Simulation summary

PtZrS<sub>2</sub>Se<sub>2</sub> (Pm)
functional: GFN1-xTB (tight binding)
remark: doubtful: it relaxed to a cell whose proportions differ from the given one's by over 8%; without LO-TO splitting
highest optical phonon frequency at Γ: 360 cm-1

rutile SnO2 (P42/mnm), +2.4% biaxial strain in the (110) plane, other dimensions held
functional: DFT-PBE
calculated min. direct gap: 0.477 eV
experimental value: unstrained SnO2 (tetragonal, P42/mnm): band gap 3.6 eV

Fe$_3$MnSi$_4$Y$_4$ (P-4m2, No. 115), lattice parameters set to La$_4$MnFe$_3$Si$_4$ values
functional: DFT-PBEsol
avg. NN distance r<sub>NN</sub>: 2.552 Å
d<sub>avg</sub> (Y site to first-shell neighbours): 2.988 Å

Sn<sub>2</sub>GeS<sub>6</sub>, atomically thin sheet
functional: DFT-HSE06
IP: 7.27 eV

HfZrTi2O8 (C222)
functional: DFT-PBE
E<sub>f</sub>: -3.27 eV per atom

MnFe3 (Pmm2)
functional: DFT-PBEsol
volume per atom: 9.9 Å^3/atom

Bi2Te3-type In<sub>2</sub>Te<sub>3</sub>, constrained to the Sb<sub>2</sub>Te<sub>3</sub> lattice
functional: PBE+D3(BJ)
bulk elastic modulus: 24 GPa

LiCs<sub>2</sub>SbI<sub>6</sub> (Fm-3m)
functional: PET-OMat-S (machine-learned potential)
E<sub>f</sub>: -1.13 eV per atom

GeGa<sub>2</sub>Te<sub>4</sub> (I-4m2)
functional: DFT-PBEsol
volume per atom: 26.5 Å^3/atom

MgZnO2 (R3m)
functional: revTPSS
calculated min. direct gap: 1.419 eV
experimental value: MgZnO2 (alloy, P63mc): band gap 4.5 eV (film)

Fe<sub>3</sub>Mn<sub>2</sub> (Fmmm)
functional: MEAM (force field)
arithmetic mean of the Voigt and Reuss shear moduli: 71.98 GPa
E<sub>VRH</sub>: 187.7 GPa
Poisson's ratio ν<sub>H</sub> in the Hill approximation: 0.304
polycrystalline P-wave velocity: 5.752 km/s
isotropic aggregate V<sub>S</sub>: 3.055 km/s
Θ<sub>D</sub> (elastic): 444.6 K

Mo<sub>3</sub>ZrTe<sub>8</sub> (Pm)
functional: optB88-vdW
remark: doubtful: it includes the strain energy of another functional's geometry
E<sub>f</sub>: -0.33 eV per atom

Zn6SSe2Te3 (P3m1)
functional: PBE0
calculated min. direct gap: 2.161 eV

hexagonal HgO (P3121)
functional: r2SCAN+D3(BJ)
total energy with respect to the Pnma structure: 2.65 meV per atom

AlYO<sub>3</sub> (R32)
functional: DFT-PBEsol
volume per atom: 11.3 Å^3/atom
experimental value: AlYO3 (P63/mmc): volume 12.34 Å³/atom (diffraction)

YSc2In2N5 (Immm), -1% biaxial strain in the (100) plane
functional: MACE-MPA-0 (machine-learned potential)
volume per atom: 12.6 Å^3/atom

Ga<sub>3</sub>SbN<sub>4</sub> (Cm)
functional: MACE-MPA-0 (machine-learned potential)
E<sub>f</sub>: -0.06 eV per atom

TiZrN2 (P-6m2)
functional: DFT-PBE
electronic density of states near the Fermi level (within about 0.2 eV): 0.295 states/eV per atom
Fermi-surface average of v<sub>F</sub>: 4.775 10⁵ m/s

BeGeN2 (P-6m2)
functional: PBE+D3(BJ)
remark: doubtful
E<sub>f</sub>: 0.34 eV per atom

WAsBr, atomically thin sheet
functional: rev-vdW-DF2
calculated band gap: 0.00 eV

Ba4Te3Se (Pm-3m)
functional: RPBE
calculated band gap: 1.65 eV

In2GeSnO7 (Cm)
functional: SevenNet-0 (machine-learned potential)
volume per atom: 14.4 Å^3/atom

MoO<sub>3</sub>, atomically thin sheet, +1% in-plane biaxial strain
functional: DFT-r2SCAN
strain energy per atom: 1.449 meV per atom
mean in-plane 2D stress (positive = tensile): 1.522 N/m

AlIn<sub>4</sub>P<sub>2</sub>Sb<sub>3</sub> (R3m)
functional: PET-MAD-S 1.6 (machine-learned potential)
arithmetic mean of the Voigt and Reuss shear moduli: 23.79 GPa
E<sub>VRH</sub>: 61.78 GPa
elastic stiffness coefficient c<sub>11</sub>: 85.66 GPa
elastic stiffness coefficient c<sub>12</sub>: 34.09 GPa
elastic stiffness coefficient c<sub>13</sub>: 30.78 GPa
elastic stiffness coefficient c<sub>33</sub>: 97.30 GPa

Ti<sub>3</sub>Gd<sub>2</sub>Na<sub>2</sub>O<sub>10</sub> (I4/mmm)
functional: PBE+U
magnetization M: 0.82 Bohr magnetons per atom

α-cristobalite GeO<sub>2</sub> (P4<sub>1</sub>2<sub>1</sub>2), -1.6% (001) biaxial strain
functional: DFT-HSE06
calculated band gap: 4.97 eV
experimental value: unstrained GeO2 (rutile, P42/mnm): band gap 4.68 eV

Al<sub>2</sub>LaB (P6<sub>2</sub>22)
functional: SevenNet-l3i5 (machine-learned potential)
volume per atom: 18.6 Å^3/atom

K3Cl2Br (P-6m2), P-6m2 order with 38% unlike pairs
functional: MACE-MPA-0+D3(BJ) (machine-learned potential)
volume per atom: 32.7 Å^3/atom

Cu<sub>2</sub>Ni (Fm-3m)
functional: PET-MAD-S 1.6 (machine-learned potential)
lowest q = 0 optical phonon frequency ν<sub>opt</sub> (minus sign if imaginary): 181.2 cm-1

SnNbS<sub>4</sub>, atomically thin sheet, uniaxially strained in-plane by +0.75%, normal to a shortest lattice vector
functional: DFT (LDA)
work function Φ: 5.88 eV

Mn₂AsBr (#160)
functional: DFT-PBEsol
magnetization M: 0.00 Bohr magnetons per atom

rock-salt HfN (Fm-3m)
functional: DFT-PBEsol
electronic density of states near the Fermi level (within about 0.2 eV): 0.300 states/eV per atom
Fermi-surface average of v<sub>F</sub>: 10.96 10⁵ m/s
arithmetic mean of the Voigt and Reuss shear moduli: 168.8 GPa
E<sub>VRH</sub>: 424.4 GPa
elastic stiffness coefficient c<sub>11</sub>: 650.2 GPa
elastic stiffness coefficient c<sub>12</sub>: 112.2 GPa
experimental value: shear modulus 202 GPa (cubic), Young's modulus 411 GPa (rock salt), C11 679 GPa (295 K, neutron scattering), C12 119 GPa (295 K, neutron scattering)